In experiments on SnS2 (CdI2 type, berndtite, P-3m1), the band gap is 2.2 eV. At the hybrid DFT (HSE06) level, tin(IV) sulfide (I-42d, No. 122) shows a calculated VBM–CBM gap of 3.0 eV. At the DFT (r2SCAN) level, Pd4S (P-421c) (+2% uniaxial strain along [110]) shows a lowest optical phonon frequency at Γ (imaginary shown as negative) of 50.47 1/cm. As measured, unstrained TiGe2 (Fddd) has a volume of 15.97 Å³/atom (diffraction). At the DFT (r2SCAN) level, C54 TiGe2 (Fddd) (-1% biaxial strain in the (100) plane) shows an average volume per atom of 16 Å³/atom. According to HISS+SOC, SrPbMgO2ICl (Cm) (on the lattice of SrPbCdO2ICl) has a calculated VBM–CBM gap of 3.8 eV. According to r2SCAN+D4, CaCdZn2S4 (calcium cadmium zinc sulfide) (Amm2, No. 38) (+1.5% uniaxial strain along [100]) has a mean high-frequency relative permittivity of 5.011 and a directionally averaged long-wavelength refractive index of 2.239. According to DFT (r2SCAN), intermetallic Pd2Ag2Al (I4/mmm, No. 139) has a density of states within about 0.2 eV of the Fermi energy of 0.249 states/eV per atom. At the DFT (r2SCAN) level, Sr2SnF8 (strontium tin fluoride) (C2/m, No. 12) shows a CBM effective mass of 0.74 m₀. According to DFT (PBEsol), InAl4BP6 (P3m1, No. 156) has a C13 of 49.62 GPa, a C33 of 186.5 GPa, a C44 of 39.34 GPa, a ν_VRH of 0.292, an empirically estimated Vickers hardness of 6.348 GPa and a polycrystalline longitudinal sound velocity of 6.986 km/s. According to rVV10, V2PtS4Se2 (P3m1, No. 156) (on the lattice of Sn2PtS4Se2) has a magnetization M of 0.3 μB/atom. According to DFT (r2SCAN), intermetallic TiCuAl (Imma, No. 74) has a density of states within about 0.2 eV of the Fermi energy of 0.480 states/eV per atom, a spin polarization around the Fermi energy of 8.89 % and a maximum site-projected spin moment of 1.070 Bohr magnetons. According to DFT (r2SCAN), HfNbTa2Ge2 (hafnium niobium tantalum germanide) (Cmcm, No. 63) (at 2.5 GPa) has an average volume per atom of 17 Å³/atom. At the r2SCAN-L level, B20 PtAl (P213, No. 198) (+0.75% shear strain between [110] and [001]) shows a density of states within about 0.2 eV of the Fermi energy of 0.221 states/eV per atom, a strain-induced change in total energy of 0.199 meV per atom and a τ_shear of 0.559 GPa.